{"compound": "Ruddlesden-Popper Sr2TiO4", "space_group": "I4/mmm, tetragonal", "method": "r²SCAN", "volume [Å³/atom]": 14, "measured": "volume 13.58 Å³/atom (diffraction)"}
{"compound": "trigonal Cd6 S5 Se1", "space_group": "P-3m1, trigonal", "method": "LDA", "remark": "doubtful", "density of states within about 0.4 eV of the Fermi level [states/eV per atom]": 0.117}
{"compound": "monoclinic Mo1 Nb1 Si8 W2", "space_group": "P2/m, monoclinic", "system": "under biaxial strain of +2.25% in the (010) plane", "method": "LDA", "volume [Å³/atom]": 14}
{"compound": "monoclinic Al2 Ga1 In1 Se6", "space_group": "Pm, monoclinic", "method": "PBEsol+D3", "remark": "doubtful: it includes the strain energy of another functional's geometry", "formation energy [eV/atom]": -0.6}
{"compound": "cubic K", "space_group": "Im-3m, cubic", "method": "PW91", "calculated band gap [eV]": 0.0, "measured": "band gap 0 eV (a metal, no gap)"}
{"compound": "rhombohedral In2 Se1 Te1", "space_group": "R3m, rhombohedral", "system": "under biaxial strain of -1.5% in the (0001) plane", "method": "PBE+D3(BJ)", "strain normal to the (0001) plane [%]": 1.124}
{"compound": "rhombohedral Ge1 Pt2 Si1 Ti2", "space_group": "R3m, rhombohedral", "system": "under biaxial strain of +0.8% in the (0001) plane", "method": "MACE-MPA-0 (machine-learned potential)", "volume [Å³/atom]": 18}
{"compound": "tetragonal O5 Ru1 W1", "space_group": "I4mm, tetragonal", "system": "at p = 6 GPa", "method": "rSCAN", "calculated band gap [eV]": 0.0}
{"compound": "rhombohedral As2 Ga2 Mg1", "space_group": "R-3m, rhombohedral", "method": "GGA-PBEsol", "density of states within about 0.2 eV of the Fermi level [states/eV per atom]": 0.096}
{"compound": "cubic Fe1 Hf1 Se1", "space_group": "F-43m, cubic", "system": "uniaxial [111] strain of -1.2%", "method": "PET-OMAD-S (machine-learned potential)", "volume [Å³/atom]": 16}
{"compound": "cubic SrSnO3", "system": "at p = 2.5 GPa", "method": "GGA-PBEsol", "remark": "doubtful", "hole mass (harmonic mean over directions) [m_e]": 0.980}
{"compound": "trigonal As1 Cl1 Ti1", "space_group": "P3m1, trigonal", "system": "under biaxial strain of +1% in the (0001) plane", "method": "LDA", "energy relative to the unstrained cell [meV/atom]": 1.676, "mean in-plane stress, positive in tension [GPa]": 1.350}
{"compound": "trigonal Hg1 Te1", "space_group": "P3221, trigonal", "method": "GGA-PBE", "remark": "doubtful", "lattice constant a [Å]": 4.740}
{"compound": "trigonal Ga1 Sc1 Te3", "space_group": "P3m1, trigonal", "system": "constrained to the ScInTe3 lattice", "method": "HSE", "calculated band gap [eV]": 0.5}
{"compound": "rhombohedral Cd1 S4 Se1 Zn4", "space_group": "R3m, rhombohedral", "system": "uniaxial strain ∥ [11-20]: -3.6%, transverse dimensions constant", "method": "GGA-PBEsol", "calculated smallest direct gap [eV]": 1.327}
{"compound": "trigonal Bi1 I1 Mg1 Zn1", "space_group": "P3m1, trigonal", "method": "SevenNet-0 (machine-learned potential)", "remark": "doubtful: it relaxed to a cell whose proportions differ from the given one's by over 8%", "elastic constant C44 [GPa]": 9.10, "Poisson's ratio (Hill average)": 0.396}
{"compound": "monoclinic Lu1 S2 Se2 Ta1", "space_group": "Pm, monoclinic", "method": "r2SCAN+D3(BJ)", "volume [Å³/atom]": 24}
{"compound": "trigonal Pb5 Si2 Sn1", "space_group": "P3m1, trigonal", "method": "r2SCAN+SOC", "formation energy [eV/atom]": 0.3}
{"compound": "monoclinic Al1 N8 Sc1 Y6", "space_group": "P2/m, monoclinic", "method": "HSE", "calculated band gap [eV]": 1.1}
{"compound": "orthorhombic Hg1 Mg1 Se4 Zn2", "space_group": "Pmm2, orthorhombic", "system": "under biaxial strain of +0.5% in the (001) plane", "method": "GGA-PBE", "volume [Å³/atom]": 26}
{"compound": "monoclinic La1 Lu1 O6 Y2", "space_group": "Pm, monoclinic", "method": "GGA-PBE", "remark": "doubtful", "hole mass (harmonic mean over directions) [m_e]": 1.058}
{"compound": "hexagonal Sc6 Te2 V1", "space_group": "P-62m, hexagonal", "method": "MACE-MPA-0 (machine-learned potential)", "elastic constant C44 [GPa]": 43.64, "Poisson's ratio (Hill average)": 0.302, "longitudinal speed of sound in a polycrystal [km/s]": 4.557, "transverse speed of sound in a polycrystal [km/s]": 2.425, "elastic Debye temperature [K]": 286.0}
{"compound": "Hf1 S4 Zr1", "system": "2D sheet, uniaxial strain of +3.6% parallel to the shortest primitive vector", "method": "GGA-PBE", "energy relative to the unstrained cell [meV/atom]": 10.96, "uniaxial stress, positive in tension [N/m]": 2.446}
{"compound": "ScInSi2O7", "space_group": "C2", "method": "MACE-MPA-0 (machine-learned potential)", "formation energy [eV/atom]": -2.9}